DFT results

Compound; Symmetry; System; Functional; Remark; Result; expt.
Sc2BiSbTe6; Pm, monoclinic; ultrathin sheet, N = 2 layers; TM; -; calculated Eg^dir 0.207 eV; -
NiAl5; P-3m1, trigonal; (11-20) face, d_slab = 4.2 Å; r2SCAN; -; "average nearest-neighbor distance 2.604 angstrom; z_max − z_min of the slab's atomic positions 2.828 angstrom; closest atom–atom distance 2.376 angstrom"; -
Föppl-structure lithium peroxide; -; Cr_Li (site 1 of 2), 1 out of 36; PBEsol; -; ΔE_sub 1.26 eV; -
Mg4Ir2GeSi; P-6m2, hexagonal; As_Ge, 1 out of 4; LDA; doubtful: it includes the strain energy of another functional's geometry; ΔE_sub 0.08 eV; -
WMoGe2; -; (11-20)-oriented film, roughly 10 Å in thickness, outermost Ge sites occupied by As; GAM; -; calculated band-gap energy 0.00 eV; -
Cu3Al; P63/mmc, hexagonal; -; LDA; -; N(E) within ~0.4 eV of EF 0.290 states/eV per atom; -
Sc2NbZn; P4/mmm, tetragonal; (110) face, d_slab = 4.3 Å; SevenNet-l3i5 (machine-learned potential); -; surface energy γ 0.66 J/m2; -
BaMgAu2Zn; I-4m2, tetragonal; -; PBEsol; -; softest optical mode frequency at q = 0 (negative if unstable) 64.18 cm^-1; -
La5Si2Te; Fmmm, orthorhombic; -; vdW-DF-cx; -; N(E) within ~0.4 eV of EF 1.181 states/eV per atom; -
Y4Bi3PS4; I-42m, tetragonal; -; PBEsol; -; volume per atom 23.1 Å³/atom; -
C14 NbMn2; -; neutral V_Nb, 36 atoms/cell; HSE06; -; N(E) within ~0.4 eV of EF 0.775 states/eV per atom; -
ScAg2In; Fm-3m; -; r2SCAN; -; cell parameter a 6.739 angstrom; a = 6.72 Å
NaLiZnTe2; P3m1, trigonal; (11-20) face, d_slab = 11.0 Å; HSE06; -; "average nearest-neighbor distance 2.736 angstrom; z_max − z_min of the slab's atomic positions 9.534 angstrom; closest atom–atom distance 2.552 angstrom"; -
Ba2V3O9; P21; Sr substituting for Ba (10-fold site), 1 in 4; r2SCAN+rVV10; -; "total spin moment per cell 2 μ_B; largest atomic spin magnetic moment 0.766 μ_B"; -
Hf3TiBi2P2; P3m1, trigonal; O_P (next to 3 Hf and 3 Ti), doped with 25% oxygen; PBEsol; -; N(E) within ~0.4 eV of EF 0.476 states/eV per atom; -
Hf3Te; I-4, tetragonal; (110) face, d_slab = 7.9 Å; r2SCAN+SOC; -; work function φ 3.83 eV; -